Relaxed structures from a DFT study of Rh on Al's site in AlF3 (R-3c)

They can include metastable forms and reference structures, such as a clean host or a free molecule. Learned potentials proposed many of the starting structures, and made any amorphous part.

A periodic cell (Al15F48Rh), relaxed in r2SCAN with forces of up to 0.42 eV/Å left:
64
Lattice="-4.884 -8.4593 0 -9.768 0 0 -4.884 -2.8198 -8.323" pbc="T T T"
F -14.245 -9.887 -7.275
F -11.162 -8.153 -7.317
F -16.072 -8.105 -7.277
F -13.617 -7.414 -7.28
F -8.745 -7.347 -7.262
F -11.74 -5.684 -7.251
F -6.891 -5.611 -7.316
F -8.801 -3.917 -7.254
F -11.225 -3.181 -7.313
F -9.126 -9.795 -7.198
F -13.664 -4.123 -7.2
F -6.489 -3.031 -7.204
Al -14.643 -8.467 -6.245
Al -9.752 -8.432 -6.221
Al -12.173 -4.262 -6.219
Al -7.352 -4.251 -6.22
F -15.668 -9.52 -5.209
F -10.768 -9.546 -5.225
F -13.217 -8.826 -5.21
F -15.045 -7.052 -5.211
F -10.227 -7.038 -5.203
F -8.318 -5.36 -5.201
F -5.873 -4.575 -5.233
F -10.728 -4.546 -5.201
F -12.63 -2.817 -5.235
F -8.338 -8.75 -5.137
F -13.16 -5.326 -5.14
F -7.779 -2.866 -5.137
Al -14.643 -5.648 -4.165
Al -9.758 -5.649 -4.165
Al -12.202 -1.418 -4.166
Al -7.317 -1.417 -4.165
F -11.74 -8.43 -3.192
F -6.358 -5.969 -3.19
F -11.18 -2.545 -3.195
F -6.889 -8.479 -3.097
F -8.789 -6.751 -3.128
F -13.645 -6.721 -3.098
F -11.2 -5.935 -3.129
F -9.291 -4.257 -3.128
F -4.474 -4.244 -3.119
F -6.301 -2.469 -3.121
F -3.85 -1.776 -3.122
F -8.75 -1.748 -3.106
Al -12.166 -7.044 -2.11
Al -7.344 -7.034 -2.111
Al -9.767 -2.863 -2.111
Al -4.875 -2.828 -2.085
F -13.032 -8.264 -1.125
F -10.718 -7.378 -1.077
F -5.852 -7.17 -1.131
F -7.778 -5.61 -1.08
F -10.774 -3.948 -1.069
F -5.902 -3.881 -1.051
F -3.446 -3.19 -1.054
F -10.392 -1.499 -1.134
F -5.274 -1.408 -1.056
F -8.297 -8.113 -1.019
F -12.627 -5.684 -1.015
F -8.357 -3.14 -1.014
Al -12.201 -4.237 -0.004
Al -7.317 -4.237 -0.004
Rh -9.767 -0.007 0.001
Al -4.876 -0.008 -0.003

A periodic cell (Al15F48Rh, charge +2, atomic moments summing to 2 μB), relaxed in r2SCAN with forces of up to 0.28 eV/Å left:
64
Lattice="-4.884 -8.4593 0 -9.768 0 0 -4.884 -2.8198 -8.323" pbc="T T T"
F -14.278 -9.883 -7.278
F -11.134 -8.171 -7.341
F -16.071 -8.069 -7.278
F -13.601 -7.422 -7.276
F -8.752 -7.389 -7.252
F -6.895 -5.563 -7.341
F -11.261 -3.188 -7.331
F -6.434 -2.957 -7.252
F -9.156 -9.9 -7.235
F -11.78 -5.655 -7.244
F -13.749 -4.059 -7.228
F -8.766 -3.885 -7.244
Al -14.65 -8.458 -6.239
Al -9.793 -8.354 -6.165
Al -12.103 -4.261 -6.17
Al -7.395 -4.302 -6.171
F -5.882 -4.563 -5.252
F -12.639 -2.813 -5.255
F -15.691 -9.504 -5.205
F -10.774 -9.54 -5.25
F -13.225 -8.835 -5.201
F -8.371 -8.766 -5.163
F -15.039 -7.037 -5.202
F -10.314 -6.995 -5.192
F -8.318 -5.432 -5.195
F -13.171 -5.288 -5.167
F -10.668 -4.488 -5.19
F -7.758 -2.867 -5.161
Al -14.65 -5.639 -4.163
Al -9.766 -5.639 -4.163
Al -12.208 -1.41 -4.163
Al -7.324 -1.41 -4.163
F -11.774 -8.412 -3.164
F -6.36 -5.992 -3.158
F -11.161 -2.513 -3.162
F -6.893 -8.466 -3.07
F -8.865 -6.791 -3.136
F -13.65 -6.715 -3.073
F -11.213 -5.847 -3.131
F -9.219 -4.284 -3.133
F -4.492 -4.243 -3.123
F -6.306 -2.443 -3.124
F -3.84 -1.775 -3.12
F -8.758 -1.739 -3.075
Al -12.136 -6.977 -2.155
Al -7.429 -7.018 -2.156
Al -9.739 -2.924 -2.16
Al -4.882 -2.821 -2.086
F -13.099 -8.32 -1.073
F -10.766 -7.394 -1.082
F -5.782 -7.222 -1.096
F -7.75 -5.624 -1.081
F -10.78 -3.89 -1.074
F -10.377 -1.38 -1.091
F -8.271 -8.091 -0.994
F -12.638 -5.716 -0.984
F -5.93 -3.858 -1.05
F -3.461 -3.21 -1.048
F -8.397 -3.108 -0.985
F -5.253 -1.397 -1.047
Al -12.207 -4.23 -0.001
Al -7.324 -4.229 -0.001
Rh -9.764 -0.005 0
Al -4.882 0 -0.001

A periodic cell (Al15F48Rh, charge +4), relaxed in r2SCAN with forces of up to 0.51 eV/Å left:
64
Lattice="-4.884 -8.4593 0 -9.768 0 0 -4.884 -2.8198 -8.323" pbc="T T T"
F -11.107 -8.167 -7.372
F -6.897 -5.545 -7.362
F -11.283 -3.199 -7.358
F -14.3 -9.879 -7.278
F -16.045 -8.043 -7.286
F -13.58 -7.444 -7.26
F -9.122 -9.895 -7.232
F -8.722 -7.39 -7.226
F -11.788 -5.662 -7.238
F -13.766 -4.068 -7.236
F -8.774 -3.869 -7.23
F -6.412 -2.963 -7.239
Al -14.65 -8.457 -6.232
Al -9.796 -8.337 -6.157
Al -12.089 -4.267 -6.157
Al -7.414 -4.314 -6.156
F -10.799 -9.539 -5.283
F -5.877 -4.569 -5.268
F -12.644 -2.811 -5.261
F -15.714 -9.491 -5.224
F -13.247 -8.854 -5.191
F -15.025 -7.037 -5.202
F -10.34 -6.986 -5.197
F -8.313 -5.461 -5.197
F -13.166 -5.281 -5.152
F -10.648 -4.468 -5.192
F -8.397 -8.772 -5.133
F -7.756 -2.877 -5.146
Al -14.649 -5.639 -4.163
Al -9.766 -5.639 -4.162
Al -12.207 -1.41 -4.163
Al -7.324 -1.41 -4.163
F -11.776 -8.403 -3.179
F -6.365 -5.997 -3.173
F -11.134 -2.508 -3.193
F -6.887 -8.468 -3.064
F -8.884 -6.812 -3.133
F -13.654 -6.709 -3.058
F -11.218 -5.819 -3.127
F -9.191 -4.293 -3.127
F -4.507 -4.242 -3.123
F -6.284 -2.425 -3.135
F -3.817 -1.788 -3.101
F -8.731 -1.74 -3.042
Al -12.118 -6.965 -2.169
Al -7.443 -7.012 -2.169
Al -9.735 -2.941 -2.168
Al -4.881 -2.822 -2.094
F -13.124 -8.312 -1.084
F -10.758 -7.41 -1.095
F -5.764 -7.208 -1.09
F -7.743 -5.617 -1.087
F -10.809 -3.89 -1.099
F -5.951 -3.835 -1.065
F -10.409 -1.385 -1.094
F -8.248 -8.08 -0.968
F -12.635 -5.735 -0.963
F -3.486 -3.237 -1.04
F -8.424 -3.112 -0.954
F -5.232 -1.4 -1.048
Al -12.207 -4.23 -0.002
Al -7.324 -4.23 -0.001
Rh -9.771 -0.008 -0.003
Al -4.881 0 -0.001

A periodic cell (Al15F48Rh, charge +4, atomic moments summing to 3.9 μB), relaxed in r2SCAN with forces of up to 0.13 eV/Å left:
64
Lattice="-4.884 -8.4593 0 -9.768 0 0 -4.884 -2.8198 -8.323" pbc="T T T"
F -11.102 -8.168 -7.377
F -6.891 -5.546 -7.365
F -11.286 -3.193 -7.359
F -14.292 -9.881 -7.275
F -16.044 -8.05 -7.29
F -13.577 -7.442 -7.256
F -13.777 -4.058 -7.253
F -6.397 -2.96 -7.265
F -9.13 -9.906 -7.25
F -8.717 -7.392 -7.216
F -11.789 -5.656 -7.241
F -8.77 -3.872 -7.232
Al -14.65 -8.458 -6.235
Al -9.805 -8.33 -6.151
Al -12.08 -4.263 -6.153
Al -7.414 -4.324 -6.155
F -10.804 -9.542 -5.288
F -5.872 -4.567 -5.272
F -12.647 -2.806 -5.267
F -15.713 -9.489 -5.221
F -13.248 -8.85 -5.187
F -15.029 -7.038 -5.203
F -10.359 -6.98 -5.194
F -8.31 -5.478 -5.196
F -13.168 -5.275 -5.157
F -10.635 -4.458 -5.191
F -7.748 -2.876 -5.155
F -8.401 -8.775 -5.138
Al -14.65 -5.64 -4.163
Al -9.766 -5.64 -4.163
Al -12.208 -1.41 -4.163
Al -7.324 -1.41 -4.163
F -11.784 -8.403 -3.172
F -6.364 -6.005 -3.169
F -11.13 -2.504 -3.188
F -6.886 -8.473 -3.058
F -8.897 -6.821 -3.134
F -13.659 -6.712 -3.054
F -11.222 -5.8 -3.129
F -9.173 -4.299 -3.131
F -4.504 -4.241 -3.124
F -6.284 -2.429 -3.138
F -3.82 -1.789 -3.105
F -8.729 -1.738 -3.039
Al -12.117 -6.955 -2.171
Al -7.452 -7.016 -2.171
Al -9.728 -2.949 -2.174
Al -4.881 -2.821 -2.09
F -13.132 -8.319 -1.061
F -10.762 -7.406 -1.093
F -5.754 -7.222 -1.071
F -7.742 -5.623 -1.084
F -10.815 -3.887 -1.109
F -5.953 -3.838 -1.069
F -10.402 -1.374 -1.076
F -8.245 -8.085 -0.965
F -12.641 -5.734 -0.96
F -3.486 -3.23 -1.037
F -5.239 -1.398 -1.05
F -8.431 -3.112 -0.948
Al -12.208 -4.23 -0.001
Al -7.324 -4.23 -0.001
Rh -9.765 0 -0.001
Al -4.882 0 -0.001

A periodic cell (Al15F48Rh, charge -2), relaxed in r2SCAN with forces of up to 0.13 eV/Å left:
64
Lattice="-4.884 -8.4593 0 -9.768 0 0 -4.884 -2.8198 -8.323" pbc="T T T"
Al -9.808 -2.842 -8.299
Rh -14.349 -2.889 -8.133
F -11.297 -3.22 -7.377
F -16.071 -8.077 -7.258
F -11.133 -8.112 -7.315
F -13.569 -7.584 -7.328
F -8.736 -7.255 -7.254
F -11.812 -5.643 -7.301
F -6.924 -5.597 -7.31
F -8.763 -3.892 -7.272
F -14.3 -9.935 -7.213
F -8.994 -9.652 -7.181
F -14.181 -5.232 -7.061
F -6.339 -3.062 -7.095
Al -12.812 -4.215 -6.619
Al -14.641 -8.471 -6.24
Al -9.719 -8.395 -6.228
Al -7.301 -4.215 -6.222
F -12.717 -2.765 -5.319
F -15.673 -9.493 -5.192
F -10.752 -9.532 -5.242
F -13.206 -8.816 -5.207
F -14.977 -7.042 -5.222
F -10.21 -7.019 -5.207
F -8.264 -5.331 -5.197
F -10.647 -4.489 -5.194
F -8.337 -8.683 -5.085
F -5.891 -4.524 -5.119
F -7.788 -2.832 -5.133
F -13.108 -5.165 -5
Al -12.181 -9.859 -4.172
Al -14.61 -5.633 -4.162
Al -9.767 -5.565 -4.209
Al -12.224 -1.449 -4.199
F -6.354 -6.012 -3.263
F -11.681 -8.403 -3.237
F -11.188 -2.532 -3.191
F -3.878 -1.807 -3.151
F -6.939 -8.522 -3.094
F -13.613 -6.721 -3.1
F -8.779 -6.701 -3.149
F -11.179 -5.923 -3.119
F -9.271 -4.219 -3.098
F -6.299 -2.463 -3.12
F -8.729 -1.714 -3.123
F -4.494 -4.267 -3.034
Al -12.136 -7.028 -2.105
Al -7.331 -7.041 -2.106
Al -9.753 -2.82 -2.091
Al -4.875 -2.826 -2.073
F -12.893 -8.264 -1.157
F -5.938 -7.157 -1.154
F -10.673 -7.316 -1.069
F -7.792 -5.561 -1.136
F -10.767 -3.947 -1.072
F -8.291 -3.153 -1.081
F -3.424 -3.146 -1.061
F -10.245 -1.51 -1.084
F -5.286 -1.401 -1.077
F -8.357 -8.094 -1.016
F -12.611 -5.643 -1.016
F -5.871 -3.867 -1.023
Al -12.187 -4.202 0.001
Al -7.318 -4.234 -0.015

A periodic cell (Al15F48Rh, charge -2, atomic moments summing to 2 μB), relaxed in r2SCAN with forces of up to 0.30 eV/Å left:
64
Lattice="-4.884 -8.4593 0 -9.768 0 0 -4.884 -2.8198 -8.323" pbc="T T T"
F -14.254 -9.886 -7.255
F -16.081 -8.088 -7.255
F -11.161 -8.145 -7.318
F -13.614 -7.406 -7.26
F -6.895 -5.595 -7.32
F -11.234 -3.178 -7.313
F -8.747 -7.22 -7.231
F -11.646 -5.727 -7.235
F -8.899 -3.969 -7.24
F -8.9 -9.612 -7.111
F -13.641 -4.402 -7.111
F -6.758 -2.901 -7.111
Al -14.649 -8.459 -6.249
Al -9.722 -8.43 -6.23
Al -12.206 -4.281 -6.23
Al -7.369 -4.206 -6.233
F -5.86 -4.555 -5.253
F -12.656 -2.798 -5.253
F -10.774 -9.559 -5.244
F -15.685 -9.49 -5.215
F -13.234 -8.842 -5.219
F -15.023 -7.043 -5.219
F -10.232 -7.031 -5.201
F -8.329 -5.349 -5.207
F -10.738 -4.541 -5.202
F -8.353 -8.668 -5.011
F -13.09 -5.343 -5.003
F -7.845 -2.905 -5.009
Al -14.649 -5.64 -4.163
Al -9.766 -5.64 -4.163
Al -12.207 -1.41 -4.163
Al -7.324 -1.41 -4.163
F -11.688 -8.375 -3.314
F -6.442 -5.936 -3.323
F -11.178 -2.612 -3.315
F -6.875 -8.481 -3.072
F -13.672 -6.724 -3.072
F -8.794 -6.739 -3.124
F -11.202 -5.93 -3.119
F -9.299 -4.249 -3.125
F -4.508 -4.236 -3.106
F -6.297 -2.437 -3.105
F -3.845 -1.79 -3.11
F -8.757 -1.72 -3.08
Al -12.163 -7.072 -2.092
Al -7.327 -6.998 -2.096
Al -9.811 -2.85 -2.095
Al -4.882 -2.819 -2.076
F -12.773 -8.378 -1.213
F -5.892 -6.872 -1.215
F -10.636 -1.67 -1.214
F -10.632 -7.311 -1.086
F -7.886 -5.551 -1.092
F -10.784 -4.061 -1.095
F -5.917 -3.873 -1.066
F -3.45 -3.192 -1.069
F -5.277 -1.393 -1.07
F -8.297 -8.101 -1.012
F -12.637 -5.684 -1.005
F -8.371 -3.133 -1.008
Al -12.207 -4.23 -0.001
Al -7.324 -4.229 -0.001
Rh -9.766 -0.002 -0.003
Al -4.881 0 -0.001

A periodic cell (Al15F48Rh, charge -4), relaxed in r2SCAN with forces of up to 0.45 eV/Å left:
64
Lattice="-4.884 -8.4593 0 -9.768 0 0 -4.884 -2.8198 -8.323" pbc="T T T"
Al -12.11 -7.091 -8.25
Al -9.899 -2.834 -8.28
Rh -9.648 -11.138 -7.941
F -10.988 -8.204 -7.417
F -15.781 -7.768 -7.366
F -11.36 -3.28 -7.417
F -8.713 -7.397 -7.319
F -11.845 -5.622 -7.298
F -7.04 -5.554 -7.32
F -14.363 -9.918 -7.204
F -17.328 -9.455 -7.211
F -13.388 -7.628 -7.163
F -14.246 -5.273 -7.182
F -8.902 -3.905 -7.239
F -6.6 -3.025 -7.118
Al -9.251 -9.144 -6.765
Al -13.019 -4.106 -6.674
Al -14.63 -8.44 -6.218
Al -7.423 -4.211 -6.2
F -10.835 -9.653 -5.229
F -15.72 -9.403 -5.198
F -15.017 -7.023 -5.18
F -8.29 -5.369 -5.175
F -5.947 -4.517 -5.153
F -10.626 -4.396 -5.151
F -12.668 -2.831 -5.201
F -13.294 -8.857 -5.107
F -8.503 -8.843 -5.108
F -10.314 -6.966 -5.147
F -13.211 -5.153 -5.069
F -7.894 -2.882 -5.059
Al -9.854 -5.606 -4.243
Al -4.894 -5.6 -4.166
Al -7.283 -1.416 -4.168
Al -2.484 -1.444 -4.215
F -11.15 -2.482 -3.255
F -7.039 -8.465 -3.164
F -11.732 -8.423 -3.163
F -6.402 -5.941 -3.237
F -13.653 -6.69 -3.131
F -8.829 -6.68 -3.093
F -11.237 -5.894 -3.076
F -9.296 -4.244 -3.08
F -4.502 -4.243 -3.051
F -6.305 -2.499 -3.097
F -3.864 -1.801 -3.09
F -8.663 -1.741 -3.053
Al -12.196 -7.014 -2.09
Al -7.395 -7.034 -2.101
Al -9.749 -2.816 -2.083
Al -4.887 -2.81 -2.063
F -5.95 -7.25 -1.266
F -10.856 -3.899 -1.165
F -10.313 -1.491 -1.195
F -13.04 -8.115 -1.088
F -10.721 -7.305 -1.065
F -7.785 -5.606 -1.058
F -12.651 -5.546 -1.122
F -5.333 -1.379 -1.096
F -8.412 -8.099 -0.991
F -5.87 -3.864 -1.038
F -8.312 -3.253 -1.042
F -3.473 -3.112 -1.03
Al -2.425 -4.196 -0.006

A periodic cell (Al15F48Rh, charge -3, atomic moments summing to 1.1 μB), relaxed in r2SCAN with forces of up to 0.35 eV/Å left:
64
Lattice="-4.884 -8.4593 0 -9.768 0 0 -4.884 -2.8198 -8.323" pbc="T T T"
Al -17.073 -7.021 -8.32
Al -9.825 -2.846 -8.285
Rh -14.315 -2.914 -8.044
F -13.544 -7.663 -7.351
F -11.275 -3.195 -7.369
F -16.071 -8.072 -7.251
F -11.11 -8.086 -7.309
F -11.826 -5.644 -7.3
F -6.94 -5.585 -7.323
F -8.847 -3.955 -7.257
F -14.291 -9.954 -7.191
F -8.877 -9.503 -7.166
F -8.741 -7.169 -7.239
F -14.231 -5.426 -7.07
F -6.587 -2.995 -7.128
Al -12.954 -4.233 -6.69
Al -14.641 -8.48 -6.242
Al -9.694 -8.368 -6.215
Al -7.352 -4.209 -6.233
F -10.745 -9.545 -5.269
F -12.716 -2.732 -5.263
F -15.673 -9.476 -5.187
F -13.206 -8.821 -5.206
F -14.974 -7.059 -5.21
F -10.208 -7.012 -5.181
F -8.244 -5.359 -5.179
F -10.605 -4.49 -5.165
F -5.909 -4.522 -5.146
F -7.826 -2.856 -5.073
F -8.337 -8.637 -5.023
F -13.129 -5.141 -5.026
Al -12.175 -9.856 -4.178
Al -14.612 -5.619 -4.188
Al -9.742 -5.564 -4.186
Al -12.22 -1.445 -4.192
F -11.624 -8.375 -3.316
F -6.331 -6.023 -3.255
F -11.18 -2.567 -3.234
F -6.91 -8.531 -3.073
F -13.584 -6.688 -3.138
F -8.752 -6.702 -3.121
F -11.155 -5.903 -3.105
F -9.243 -4.221 -3.078
F -4.509 -4.248 -3.053
F -6.288 -2.448 -3.121
F -3.866 -1.774 -3.113
F -8.722 -1.703 -3.11
Al -7.294 -7.062 -2.078
Al -12.114 -7.029 -2.124
Al -9.771 -2.816 -2.088
Al -4.869 -2.813 -2.075
F -12.829 -8.314 -1.301
F -10.646 -7.294 -1.071
F -5.888 -7.189 -1.147
F -7.734 -5.568 -1.135
F -10.768 -3.993 -1.077
F -8.302 -3.165 -1.081
F -3.418 -3.156 -1.081
F -10.402 -1.564 -1.144
F -5.284 -1.39 -1.089
F -8.35 -8.096 -0.996
F -12.611 -5.645 -1.02
F -5.866 -3.848 -1.024
Al -7.313 -4.222 -0.007

A periodic cell (Al15F48Rh, charge -1, atomic moments summing to 1 μB), relaxed in r2SCAN:
64
Lattice="-4.884 -8.4593 0 -9.768 0 0 -4.884 -2.8198 -8.323" pbc="T T T"
F -14.25 -9.89 -7.265
F -11.172 -8.174 -7.323
F -16.074 -8.107 -7.273
F -13.614 -7.41 -7.273
F -6.885 -5.616 -7.32
F -8.815 -3.93 -7.257
F -11.218 -3.205 -7.314
F -9.089 -9.757 -7.175
F -8.74 -7.311 -7.248
F -11.649 -5.742 -7.223
F -6.538 -3.011 -7.193
F -13.625 -4.338 -7.119
Al -14.641 -8.464 -6.249
Al -9.744 -8.446 -6.237
Al -12.181 -4.302 -6.215
Al -7.333 -4.233 -6.236
F -5.841 -4.561 -5.256
F -10.771 -9.551 -5.224
F -15.666 -9.505 -5.205
F -13.217 -8.831 -5.217
F -15.025 -7.045 -5.227
F -10.22 -7.043 -5.209
F -8.318 -5.345 -5.211
F -10.718 -4.542 -5.196
F -12.623 -2.816 -5.242
F -8.34 -8.73 -5.106
F -7.789 -2.877 -5.107
F -13.084 -5.356 -5.016
Al -14.643 -5.647 -4.165
Al -9.759 -5.648 -4.165
Al -12.202 -1.417 -4.165
Al -7.317 -1.418 -4.165
F -6.433 -5.939 -3.313
F -11.73 -8.417 -3.223
F -11.178 -2.564 -3.226
F -6.896 -8.478 -3.089
F -8.801 -6.753 -3.135
F -13.679 -6.735 -3.074
F -11.201 -5.951 -3.12
F -9.299 -4.252 -3.122
F -4.493 -4.249 -3.104
F -6.301 -2.464 -3.114
F -3.852 -1.789 -3.125
F -8.747 -1.743 -3.107
Al -12.186 -7.062 -2.095
Al -7.338 -6.993 -2.116
Al -9.774 -2.849 -2.094
Al -4.878 -2.831 -2.082
F -5.894 -6.959 -1.21
F -10.43 -1.538 -1.155
F -12.982 -8.284 -1.137
F -10.704 -7.364 -1.073
F -7.869 -5.553 -1.108
F -10.779 -3.984 -1.084
F -5.904 -3.886 -1.058
F -3.445 -3.188 -1.058
F -5.269 -1.405 -1.066
F -8.302 -8.09 -1.017
F -12.634 -5.679 -1.011
F -8.346 -3.121 -1.008
Al -12.201 -4.237 -0.004
Al -7.317 -4.237 -0.004
Rh -9.759 -0.009 -0.002
Al -4.876 -0.008 -0.004

A periodic cell (Al15F48Rh, charge +1, atomic moments summing to 1 μB), relaxed in r2SCAN with forces of up to 0.16 eV/Å left:
64
Lattice="-4.884 -8.4593 0 -9.768 0 0 -4.884 -2.8198 -8.323" pbc="T T T"
F -14.255 -9.888 -7.28
F -11.149 -8.163 -7.327
F -16.069 -8.094 -7.28
F -13.609 -7.42 -7.281
F -8.746 -7.377 -7.262
F -11.765 -5.668 -7.253
F -6.89 -5.594 -7.326
F -8.774 -3.902 -7.254
F -11.239 -3.188 -7.322
F -9.138 -9.856 -7.215
F -13.714 -4.084 -7.218
F -6.431 -3.01 -7.224
Al -14.644 -8.467 -6.244
Al -9.769 -8.406 -6.201
Al -12.144 -4.261 -6.2
Al -7.367 -4.278 -6.2
F -15.676 -9.52 -5.211
F -10.767 -9.546 -5.234
F -13.216 -8.832 -5.208
F -8.351 -8.765 -5.156
F -15.042 -7.049 -5.207
F -10.256 -7.025 -5.2
F -8.316 -5.391 -5.199
F -13.169 -5.311 -5.163
F -5.876 -4.574 -5.241
F -10.706 -4.528 -5.2
F -7.761 -2.868 -5.157
F -12.631 -2.82 -5.241
Al -14.643 -5.647 -4.165
Al -9.76 -5.647 -4.165
Al -12.202 -1.418 -4.166
Al -7.317 -1.417 -4.165
F -11.757 -8.427 -3.173
F -6.35 -5.983 -3.167
F -11.169 -2.529 -3.174
F -6.888 -8.475 -3.09
F -8.814 -6.767 -3.131
F -13.643 -6.721 -3.089
F -11.203 -5.903 -3.131
F -9.263 -4.268 -3.13
F -4.476 -4.247 -3.123
F -6.302 -2.463 -3.124
F -3.843 -1.776 -3.12
F -8.752 -1.748 -3.097
Al -12.152 -7.017 -2.13
Al -7.375 -7.034 -2.131
Al -9.751 -2.888 -2.13
Al -4.875 -2.829 -2.087
F -13.086 -8.286 -1.106
F -10.745 -7.393 -1.077
F -5.806 -7.212 -1.112
F -7.754 -5.627 -1.078
F -10.773 -3.917 -1.069
F -3.45 -3.201 -1.051
F -10.383 -1.439 -1.115
F -5.263 -1.407 -1.051
F -8.28 -8.108 -1.009
F -12.629 -5.701 -1.004
F -5.91 -3.875 -1.05
F -8.37 -3.132 -1.004
Al -12.201 -4.238 -0.004
Al -7.318 -4.238 -0.004
Rh -9.757 -0.007 -0.005
Al -4.875 -0.008 -0.004

A periodic cell (Al15F48Rh, charge +2, net moment 2 μB), relaxed in HSE06:
64
Lattice="-4.884 -8.4593 0 -9.768 0 0 -4.884 -2.8198 -8.323" pbc="T T T"
F -14.295 -9.884 -7.278
F -9.167 -9.926 -7.261
F -11.124 -8.159 -7.342
F -16.06 -8.053 -7.28
F -13.592 -7.439 -7.279
F -6.907 -5.562 -7.343
F -11.259 -3.203 -7.337
F -6.404 -2.967 -7.272
F -8.741 -7.406 -7.24
F -11.798 -5.655 -7.239
F -13.766 -4.034 -7.234
F -8.758 -3.872 -7.24
Al -14.649 -8.459 -6.24
Al -9.802 -8.341 -6.157
Al -12.102 -4.258 -6.169
Al -7.395 -4.304 -6.17
F -10.785 -9.528 -5.26
F -5.888 -4.579 -5.257
F -12.622 -2.809 -5.259
F -15.7 -9.485 -5.201
F -13.235 -8.856 -5.201
F -8.388 -8.78 -5.166
F -15.013 -7.036 -5.204
F -10.318 -6.987 -5.19
F -8.326 -5.43 -5.199
F -13.169 -5.268 -5.156
F -10.67 -4.492 -5.187
F -7.739 -2.873 -5.159
Al -14.65 -5.639 -4.163
Al -9.765 -5.64 -4.163
Al -12.208 -1.41 -4.163
Al -7.324 -1.41 -4.163
F -11.793 -8.406 -3.166
F -6.362 -6.011 -3.17
F -11.143 -2.499 -3.16
F -6.91 -8.471 -3.067
F -8.861 -6.788 -3.138
F -13.644 -6.7 -3.068
F -11.205 -5.85 -3.126
F -9.213 -4.292 -3.136
F -4.519 -4.243 -3.121
F -6.297 -2.423 -3.124
F -8.746 -1.751 -3.065
F -3.831 -1.794 -3.124
Al -12.136 -6.975 -2.155
Al -7.428 -7.021 -2.156
Al -9.729 -2.939 -2.169
Al -4.883 -2.82 -2.085
F -13.13 -8.31 -1.053
F -10.773 -7.407 -1.085
F -5.765 -7.246 -1.091
F -7.733 -5.624 -1.087
F -10.791 -3.873 -1.086
F -10.366 -1.353 -1.065
F -8.273 -8.076 -0.988
F -12.625 -5.717 -0.982
F -5.94 -3.84 -1.046
F -3.471 -3.226 -1.045
F -8.408 -3.12 -0.983
F -5.237 -1.395 -1.047
Al -12.208 -4.23 -0.001
Al -7.324 -4.23 -0.001
Rh -9.767 0 0
Al -4.882 0 -0.001

A periodic cell (Al15F48Rh, charge +1, net moment 1 μB), relaxed in HSE06 with forces of up to 0.31 eV/Å left:
64
Lattice="-4.884 -8.4593 0 -9.768 0 0 -4.884 -2.8198 -8.323" pbc="T T T"
F -14.269 -9.888 -7.281
F -11.143 -8.154 -7.328
F -16.062 -8.082 -7.28
F -13.602 -7.433 -7.282
F -8.734 -7.389 -7.254
F -11.78 -5.667 -7.252
F -6.9 -5.593 -7.328
F -8.765 -3.888 -7.252
F -11.238 -3.199 -7.33
F -9.173 -9.865 -7.229
F -13.705 -4.05 -7.231
F -6.402 -3.032 -7.232
Al -14.644 -8.467 -6.244
Al -9.771 -8.405 -6.199
Al -12.142 -4.259 -6.2
Al -7.366 -4.279 -6.199
F -15.681 -9.505 -5.205
F -10.78 -9.539 -5.244
F -13.225 -8.848 -5.207
F -8.359 -8.78 -5.159
F -15.023 -7.049 -5.206
F -10.247 -7.025 -5.201
F -8.321 -5.38 -5.199
F -13.172 -5.293 -5.157
F -5.879 -4.586 -5.245
F -10.709 -4.535 -5.2
F -7.745 -2.868 -5.159
F -12.619 -2.817 -5.245
Al -14.643 -5.648 -4.165
Al -9.76 -5.647 -4.165
Al -12.201 -1.418 -4.165
Al -7.317 -1.418 -4.165
F -11.774 -8.427 -3.172
F -6.347 -6.002 -3.173
F -11.16 -2.515 -3.172
F -6.9 -8.478 -3.086
F -8.81 -6.76 -3.131
F -13.64 -6.71 -3.086
F -11.198 -5.915 -3.132
F -9.272 -4.27 -3.13
F -4.496 -4.246 -3.124
F -6.294 -2.447 -3.123
F -8.739 -1.756 -3.087
F -3.838 -1.79 -3.125
Al -12.153 -7.017 -2.131
Al -7.377 -7.036 -2.131
Al -9.748 -2.89 -2.131
Al -4.875 -2.828 -2.087
F -13.115 -8.264 -1.099
F -10.753 -7.406 -1.078
F -5.815 -7.246 -1.1
F -7.739 -5.628 -1.078
F -10.784 -3.905 -1.076
F -3.457 -3.213 -1.051
F -10.347 -1.43 -1.102
F -5.249 -1.407 -1.05
F -8.28 -8.096 -1
F -12.618 -5.702 -1.003
F -5.917 -3.862 -1.049
F -8.376 -3.142 -1.002
Al -12.201 -4.238 -0.004
Al -7.317 -4.237 -0.004
Rh -9.754 -0.006 -0.006
Al -4.876 -0.008 -0.004
